GGA-PBEsol predicts that hexagonal aluminium arsenide (P6₃mc) (on the lattice of AlP) has a static dielectric constant of 11. As measured, unstrained AlAs (F-43m) has a static permittivity of 10.06 (300 K).

GGA-PBE gives tetragonal ordered Mg₀.₂₅Zn₀.₇₅O (I-42m) (+1.5% biaxial strain in the (001) plane) (remark: doubtful) a static dielectric constant of 9.

GGA-PBEsol predicts that trigonal C₅Si (P3m1) (-1.5% biaxial strain in the (0001) plane) has a static dielectric constant of 8.

GGA-PBEsol predicts that tetragonal BeTeO₄ (I-4) has a static dielectric constant of 6.

GGA-PBEsol gives beta-lead difluoride a static dielectric constant of 29. In the lab, it shows a static permittivity of 29.3 (cubic).

GGA-PBEsol predicts that trigonal ordered Mg₀.₅Zn₀.₅O (P3m1) has a static dielectric constant of 8.

GGA-PBE gives trigonal InYN₂ (P3m1) (remark: doubtful) a static dielectric constant of 14.

r²SCAN gives InGa3AlP5 (R3m) (+2.25% biaxial strain in the (0001) plane, other dimensions held) a static dielectric constant of 12.

GGA-PBEsol gives cubic strontium difluoride (Fm-3m) (+1% biaxial strain in the (110) plane) a static dielectric constant of 7. In the lab, unstrained SrF2 (Fm-3m) shows a static permittivity of 6.5 (300 K, 500 Hz to 100 GHz).

GGA-PBEsol predicts that cubic ordered Mg₀.₇₅Zn₀.₂₅O (Pm-3m) (at 5 GPa) has a static dielectric constant of 12.

r²SCAN gives rhombohedral Cu₃TeS₃Cl (R3m) (+1% biaxial strain in the (11-20) plane) (remark: doubtful) a static dielectric constant of 11.

GGA-PBE gives rhombohedral AlInMgO₄ (R3m) (at 4.5 GPa) a static dielectric constant of 9.

GGA-PBE predicts that HfTiO4 (I-4m2) (+1.5% shear strain between [110] and [001]) (remark: doubtful: the cells may differ in a second way, such as a distortion that only some of them made, so their differences needn't come from the stated change) has a static dielectric constant of 48. As measured, unstrained HfTiO4 (alloy, Pbcn) has a static permittivity of 33 (293 K, dielectric measurement at 1 kHz).

GGA-PBE gives CdZnTe2 (P-4m2) (-1.6% uniaxial strain along [001]) (remark: doubtful) a static dielectric constant of 13.

GGA-PBE gives wurtzite AlSb (P63mc) (remark: doubtful) a static dielectric constant of 13. Measurements on AlSb (F-43m) find a static permittivity of 12.04.

GGA-PBEsol predicts that InAlN2 (P3m1) (+2.25% uniaxial strain along [1-100], other dimensions held) (remark: doubtful) has a static dielectric constant of 11.